Calculated properties

1. ordered Sn₀.₅Ge₀.₄Si₀.₁ in #44, at 4 GPa: SG4 calculated band gap Eg 0.00 eV
2. YPd2Ge2 in I4/mmm: OFR2 density of states within about 0.2 eV of the Fermi energy 0.516 states/eV per atom
3. MgLaNS in #123: LAK mean atomic volume 19.6 Å^3/atom
4. LuZr₄ in #87: HSE06 calculated band gap Eg 0.00 eV
5. TaNbGe in Fmmm, on the lattice of TaNbSi: r2SCAN lowest optical-branch frequency at the BZ center (negative for an imaginary mode) 98.70 cm^-1
6. coesite (SiO₂) in #15, +1% biaxial strain in the (010) plane, other dimensions held: B3LYP calculated smallest valence-to-conduction band gap at the same k-point 8.074 eV [experiment: unstrained SiO2 (P42/mnm): optical gap = 8.75 eV (single crystal, 290 K, optical absorption threshold)]
7. HfTiAgCu in #99: HISS density of states within about 0.2 eV of the Fermi energy 0.419 states/eV per atom, Fermi-surface average of vF 4.787 10⁵ m/s
8. Cd₃SnS₂Se₂ in #65: rev-vdW-DF2 lowest optical-branch frequency at the BZ center (negative for an imaginary mode) 30.55 cm^-1